DFT results

LDA run on SnS2, 2D slab finished: ionization potential = 6.8 eV
GW (G₀W₀@LDA) run on zinc-blende InP (F-43m), biaxially strained by +2% in the (001) plane, cell otherwise fixed finished: calculated band gap = 1.0 eV [measured: unstrained InP (cubic (-43m), F-43m): band gap = 1.35 eV]
PBEsol run on AgNaO (I4/mmm) finished: calculated smallest direct gap = 1.433 eV
HSE06@PBE run on Ta2SrBa3O9 (P-3m1), biaxially strained by -4.5% in the (0001) plane, cell otherwise fixed finished: calculated smallest direct gap = 5.192 eV
LDA run on SnSiGe2 (Pmm2) finished: bulk modulus = 68 GPa
PBEsol run on calcite CaCO3, at 6 gigapascals finished: calculated band gap = 5.1 eV
PBEsol run on β-quartz SiO2 finished: volume = 14 Å³ per atom [measured: volume = 13.23 Å³/atom (diffraction)]
PBEsol run on Hg2PI (R3m) finished: density = 7.426 g/cm³, mean distance to the nearest neighbour = 2.592 Å, lattice constant a = 4.345 Å, lattice constant c = 22.93 Å, mean distance from the I site to its 4 nearest neighbours = 3.107 Å
GW (G₀W₀@PBEsol) run on NbAlO4 (P-4m2), at 20 gigapascals finished: calculated smallest direct gap = 3.804 eV
PBE run on Zr4HfSe10 (R-3m) finished: density = 6.221 g/cm³, mean distance to the nearest neighbour = 2.806 Å, lattice constant a = 4.434 Å, lattice constant c = 62.69 Å, mean distance from the Se site to its 4 nearest neighbours = 2.862 Å
r²SCAN run on Mo2TiWTe8 (Pmm2) finished: calculated band gap = 0.0 eV
r²SCAN run on L10 NiFe, uniaxial [110] strain of -3%, laterally clamped finished: net magnetic moment = 1.7 μB per atom [measured: unstrained Fe0.5Ni0.5 (alloy, Fm-3m): saturation moment per atom = 1.69 μB (experimental value quoted from Swartzendruber et al.)]